Computed values

Within LDA, ordered MgScAl0.5Ga0.5O4 (Pm) (-0.8% uniaxial strain along [100]) is found to have a strain energy of 0.452 meV/atom and a uniaxial stress (tension positive) of -1.548 GPa.

ordered Sn0.25Si0.75O2 (Cmmm) (-2.4% uniaxial strain along [001]) was studied in rigid-ion Morse (force field), where its volume per atom equals 9.1 A^3/atom.

Within r²SCAN, RbCo2As2 (I4/mmm) (on the lattice of CsCo2As2) is found to have a density of states within about 0.2 eV of the Fermi energy of 0.499 states/eV per atom.

Within PBE+D3(BJ), TaSn2Se6 (P-3m1) is found to have a density of states within about 0.2 eV of the Fermi energy of 0.264 states/eV per atom.

cubic perovskite SrHfO3 (at 2 GPa) was studied in PBE, where its me* equals 0.48 mₑ.

Within r²SCAN, In6Ga2Te7S (Amm2) (+1% uniaxial strain along [100]) is found to have a lattice parameter along the a axis of 6.989 Å, a lattice constant b of 11.98 Å, a cell parameter along the c axis of 12.01 Å, a mass density of 5.787 g/cm^3, a mean nearest-neighbour (NN) spacing of 2.847 Å and a shortest S nearest-neighbour distance of 2.500 Å.

NiSi (P4/mmm) was studied in PET-MAD-S 1.6 (machine-learned potential), where its volume per atom equals 10.9 A^3/atom. As measured, NiSi (Pnma) has a volume of 12.09 Å³/atom (diffraction).

ordered Mg0.4Zn0.6O (Imm2) was studied in r²SCAN, where its volume per atom equals 11.8 A^3/atom.

ordered ZnS0.75Se0.25 (Pm) (+1.5% uniaxial strain along [001], other dimensions held) was studied in mBJ, where its me* equals 0.25 mₑ.

GaAl2B2N5 (Cm) (-2% uniaxial strain along [001]) was studied in PBEsol (remark: doubtful), where its reciprocal of the direction-averaged inverse hole effective mass equals 0.881 mₑ.

Within PET-OMat-S (machine-learned potential), TiTaMo2 (P4/mmm) is found to have a volume per atom of 16.4 A^3/atom.

Pb3HgS3Se (Pm) was studied in PET-OMat-S+D3(BJ) (machine-learned potential), where its E_form equals -0.38 eV per atom.

Li16Ta2N8O (R-3) was studied in MACE-MPA-0 (machine-learned potential), where its volume per atom equals 9.9 A^3/atom.

Within HSE06+D3(BJ), LaAgOS (P3m1) is found to have a theoretical band gap of 1.10 eV.

Within GFN1-xTB (tight binding), ordered W0.5Mo0.5SSe (P3m1) (+2% uniaxial strain along [11-20], other dimensions held) is found to have a strain energy of 3.554 meV/atom and a uniaxial stress (tension positive) of 3.040 GPa.

Within GW (G0W0 from PBEsol), BiAsSe2Te (R3m) is found to have a theoretical band gap of 0.64 eV.

Within PBE, C49 TiSi2 (Cmcm) is found to have a longest Si–X distance (X = first-shell neighbor) of 2.826 Å.

Within PBEsol, beta-Ge3N4 (P63/m) (-1.5% biaxial strain in the (0001) plane) is found to have a volume per atom of 12.3 A^3/atom.

Within WC, LiTaO3 (Cmcm) is found to have an E_form of -2.57 eV per atom. Experimentally, LiTaO3 (hexagonal, R3c) has a formation enthalpy of -1419.2 kJ/mol (298 K).

HfVO4 (I41md) was studied in PBE, where its E_form equals -2.86 eV per atom.

NbSiC2 (P3m1) was studied in PET-MAD-S 1.6 (machine-learned potential), where its lowest zone-center optical phonon frequency (negative if imaginary) equals 179.3 1/cm.

Bi-II was studied in PBEsol, where its d_min(Bi–any atom) equals 3.228 Å.

LiAlSn2O6 (Pmm2) was studied in PBE, where its lattice parameter along the a axis equals 3.324 Å, its lattice constant b equals 9.544 Å, its cell parameter along the c axis equals 3.972 Å, its mass density equals 4.841 g/cm^3 and its mean nearest-neighbour (NN) spacing equals 1.967 Å.

Within optB88-vdW, In2CO (P3m1) (remark: without LO-TO splitting) is found to have a top zone-centre optical mode of 503 1/cm.